* Ca2MoWO8 (P2/c): PBEsol mean atomic volume 13 Å^3/atom
* Ag6GeSO8 (I41/amd): PBEsol mean atomic volume 14 Å^3/atom; vs lab value: volume = 14.42 Å³/atom (diffraction)